RbLiSe (#129)
functional: r²SCAN
volume: 26.6 Å³ per atom

cubic double perovskite Ba2MgWO6
functional: r²SCAN+rVV10
bulk modulus: 141 GPa
observed: bulk modulus 137 GPa (powder, high-pressure equation of state)

CaB4 (#127)
functional: LDA
magnetic moment: 0.00 μB per atom

crednerite CuMnO2, double counting: following, kelvin: 600
functional: r²SCAN+DMFT at 600 K
magnetic ions' share of the states at the poorer edge of the gap by DMFT, taken as 0 if there is no gap or a wide band sets it: 42 %

HfTaSe4 (#12)
functional: r²SCAN
bulk modulus: 29 GPa

NaCaAsO4 (#63)
functional: r²SCAN
bulk modulus: 81 GPa

Sr2Ti3O8 (#12), aluminum on the titanium site
functional: derived from HSE06, and from the study of a defect (r²SCAN, against HSE06's band edges)
distance of the dopant's acceptor level from the nearer band edge: 1.17 eV

antifluorite Mg2C
functional: r²SCAN
electronic permittivity by r2SCAN: 7.74

Y4Ge3 (#220)
functional: r²SCAN
elongation of the equilibrium shape: 1
flatness of the equilibrium shape: 1
mean surface energy of the equilibrium shape: 1.297 J/m²
formation energy of a 5 nm particle: -0.768 eV per atom
sphericity of the equilibrium shape: 0.98

CaWO4 (#15)
functional: r²SCAN
volume: 12.7 Å³ per atom
observed: CaWO4 (I41/a): volume 13.04 Å³/atom (298 K, diffraction)

RbLiSe2O7 (#2)
functional: r²SCAN
volume: 15.3 Å³ per atom

chalcopyrite CuAlSe2 (#122), (2 1 1) surface
functional: r²SCAN
surface energy: 0.57 J/m²

YNi27Si26 (#221), (1 1 0) surface, NM calculation
functional: r²SCAN
remark: perhaps lowered by a distortion
surface energy: 0.48 J/m²

SnBrCl (#62), hydrogen interstitial defect
functional: the study of a defect in DD-RSH-CAM (with r²SCAN+rVV10's lattice and size correction)
defect's acceptor level by DD-RSH-CAM, above the valence-band top: 2.24 eV
defect's deepest level by DD-RSH-CAM, from the nearer band edge: 1.68 eV
interstitial hydrogen's donor level below the conduction-band bottom, by DD-RSH-CAM: 1.68 eV
formation energy of interstitial H⁺ at the valence-band top, from H2 gas, by DD-RSH-CAM: -0.43 eV

RbNbO3 (#12)
functional: HSE06
calculated least direct gap: 4.51 eV
calculated band gap with spin-orbit coupling: 4.45 eV

ZrOSe (P213)
functional: HSE06
calculated least direct gap: 3.62 eV
calculated band gap with spin-orbit coupling: 2.80 eV

YZrSn (#129)
functional: r²SCAN+rVV10
bulk modulus: 81 GPa

Na5GeAs3 (#14)
functional: r²SCAN
volume: 23.3 Å³ per atom
observed: volume 23.53 Å³/atom (diffraction)

Nb5Ir7 (#25)
functional: r²SCAN
volume: 15.6 Å³ per atom

RbBC4N4 (#88)
functional: HSE06
calculated least direct gap: 7.27 eV
calculated band gap with spin-orbit coupling: 7.22 eV

Fe2Pd6Cu (Fmmm)
functional: r²SCAN
shear modulus: 56 GPa
Young's modulus: 152 GPa

Ba2HfO4 (#139)
functional: HSE06
calculated least direct gap: 5.05 eV

double perovskite Sr2LaBiO6
functional: r²SCAN
electronic permittivity: 4.25
lowest optical vibration at Γ: 70 cm⁻¹
highest vibration at Γ, with the longitudinal shift: 623 cm⁻¹

Ag3ScCl6 (#148)
functional: r²SCAN+rVV10
formation energy: -1.39 eV per atom